Calculated properties

At the DFT-LDA level, rhombohedral CsCd₂BO₃Cl₂ [R32] shows an E_f of -1.80 eV per atom. According to PET-OMAD-S (machine-learned potential), cubic NbV₂Mo [F-43m] (remark: without LO-TO splitting) has a highest-frequency Γ mode without LO–TO splitting of 279 cm^-1. According to HSE06 hybrid DFT, tetragonal AgCd₂GaTe₄ [I-42m] (remark: without LO-TO splitting) has a highest-frequency Γ mode without LO–TO splitting of 197 cm^-1. At the r2SCAN+D3(BJ) level, cubic YTiInGa [F-43m] (remark: not the ground state) shows an E_f of -0.37 eV per atom. According to r2SCAN meta-GGA, monoclinic PbCd₃TeSSe₂ [Cm] (fixed PbZn₃TeSSe₂ cell) (remark: without LO-TO splitting) has a highest-frequency Γ mode without LO–TO splitting of 305 cm^-1. According to HSE12, orthorhombic Ti₃GaB [Cmcm] has a theoretical band-gap energy of 0.00 eV. According to DFT (PBEsol), HgIn2SnI4 [C2/m] has a hole effective mass (harmonic mean over directions) of 0.281 m₀, a modulus of rigidity (Hill average) of 7.24 GPa, a VRH Young's modulus of 19.39 GPa, a largest normal-mode wavenumber at the simulation cell's Brillouin-zone center of 110.2 cm^-1, a Voigt-Reuss-Hill Poisson ratio ν_VRH of 0.340 and a longitudinal sound speed in the polycrystalline material of 2.189 km/s. At the r2SCAN+D3(BJ) level, hexagonal Sb2Te [P-3m1] (-1.6% uniaxial strain along [1-100]) (remark: without LO-TO splitting) shows a highest-frequency Γ mode without LO–TO splitting of 178 cm^-1. When Sb2Te (P-3m1) is measured, the highest zone-centre phonon is 162 cm⁻¹ (film, Raman at room temperature).